DFT results

PBEsol with ACBN0's U's gives Ba2YInTe5 (space group Cmc2_1) (r2SCAN+rVV10 optimized structure) a computed band gap of 1.24 eV. In the lab, it shows a band gap of 1.36 eV (powder, diffuse reflectance). r²SCAN0 predicts that CsYZnSe3 (space group Cmcm) (on the r2SCAN+rVV10 structure) has a computed band gap of 4.01 eV. As measured, it has a band gap of 2.41 eV ((010) face, optical).